DFT results

When monoclinic RbTlMnBr4 in P21/m, no. 11 is calculated with HSE06 hybrid DFT, the maximum absolute local magnetic moment on Mn (atomic-sphere integration) is 4.39 μB.

We ran r²SCAN+rVV10 on hexagonal Y6CoSb2 in P-62m, no. 189 and found that its C11 is 101 GPa, its C12 is 57.8 GPa, its C13 is 42.3 GPa, its C33 is 96.2 GPa and its C44 is 49.1 GPa.

We ran r2SCAN meta-GGA on hexagonal MnPd5 in P-62m, no. 189 and found that its μ_0M is 0.73 T and its degree of spin polarisation at the Fermi energy is -50 %.

We ran r2SCAN meta-GGA on tetragonal Hf3Pd12Zn in P4/mmm, no. 123 and found that its 5d-projected electron count per Hf site in the occupied bands is 2.7, its E_F-referenced center of mass of the occupied Hf 5d partial DOS is -3.22 eV, its 4d-projected electron count per Pd site in the occupied bands is 9.3, its E_F-referenced center of mass of the occupied Pd 4d partial DOS is -3.00 eV, its 3d-projected electron count per Zn site in the occupied bands is 10 and its E_F-referenced center of mass of the occupied Zn 3d partial DOS is -6.81 eV.

We ran r²SCAN+rVV10 on orthorhombic InTe2 in Cmcm, no. 63 and found that its lightness (L*) is 77, its a* coordinate in CIELAB color space is -1, its CIELAB yellow-blue coordinate b* is -1 and its chroma C* is 1.

We ran r²SCAN+rVV10 on rhombohedral CaLaRh in R-3m, no. 166 and found that its plasma frequency is 2.14 eV, its RMS Fermi velocity is 4.06 ×10⁵ m/s, its interconnect figure of merit ρλ is 45.9 ×10⁻¹⁶ Ω m², its lowest plasma frequency ω_p is 1.69 eV, its maximum plasma frequency is 2.34 eV and its ρλ product along the best axis is 39.5 ×10⁻¹⁶ Ω m².

We ran r2SCAN meta-GGA on monoclinic FeCo3P4 in Pm, no. 6 and found that its plasma frequency is 3.01 eV, its RMS Fermi velocity is 3.39 ×10⁵ m/s, its interconnect figure of merit ρλ is 22.4 ×10⁻¹⁶ Ω m², its lowest plasma frequency ω_p is 2.48 eV, its maximum plasma frequency is 3.73 eV and its ρλ product along the best axis is 15.3 ×10⁻¹⁶ Ω m².

When CeRuSn in C2/m is calculated with r2SCAN meta-GGA, the 5d-projected local density of states at the Fermi level per eV per cerium atom is 0.24, the 4f-projected local density of states at the Fermi level per eV per cerium atom is 1.05, the 4d-projected local density of states at the Fermi level per eV per ruthenium atom is 0.20, the 5s-projected local density of states at the Fermi level per eV per tin atom is 0.017 and the 5p-projected local density of states at the Fermi level per eV per tin atom is 0.18.

When triclinic C22H20N6NiS4 in P-1, no. 2 is calculated with r²SCAN+rVV10, the electron density-of-states effective mass is 4.9 m₀, the effective conduction band density of states (300 K) is 2.7e+20 cm^-3, the splitting between the lowest and second-lowest conduction bands is 0.05 eV, the hole effective mass is 23 m₀, the hole density-of-states effective mass is 9.4 m₀ and the effective density of states in the valence band at 300 K is 7.2e+20 cm^-3.

We ran r²SCAN+rVV10 on triclinic C24H18Cl4N2O8 in P-1, no. 2 and found that its bandgap pressure coefficient α_P is 50.4 meV/GPa, its theoretical band gap volume deformation potential is -0.80 eV, its theoretical direct band gap deformation potential ∂E_g,dir/∂ln V is -0.99 eV and its modulus of hydrostatic compression is 15.9 GPa.

When orthorhombic OsCl2F2 in Cmmm, no. 65 is calculated with HSE06 hybrid DFT, the theoretical direct band gap is 2.79 eV.

Experimentally, Co7(HPO4)4(PO4)2 (P-1) has a volume of 10.27 Å³/atom (diffraction). We ran r²SCAN+U on triclinic Co7(HPO4)4(PO4)2 in P-1, no. 2 and found that its atomic volume is 10.3 Å^3/atom.

When triclinic Na2In2(HPO4)4·H2O in P-1, no. 2 is calculated with r2SCAN meta-GGA, the avg. Bader charge (Na) is 0.91 e, the avg. Bader charge (In) is 2.14 e, the avg. Bader charge (H) is 0.65 e, the avg. Bader charge (P) is 3.89 e and the avg. Bader charge (O) is -1.50 e.

We ran r2SCAN meta-GGA on orthorhombic Bi2ReO6 in Aea2, no. 41 and found that its net magnetization is 0.06 μB per atom.

We ran r2SCAN meta-GGA on NiPt6Ge in Fmmm and found that its electronic density of states at the Fermi level N(E_F) is 0.75 per eV per atom.

When monoclinic Na2Sr3CeS6 in C2/m, no. 12 is calculated with r²SCAN+rVV10, the E_hull is 26 meV atom⁻¹, the cohesive energy is 4.69 eV/atom and the mass per unit volume is 3.55 g/cm^3.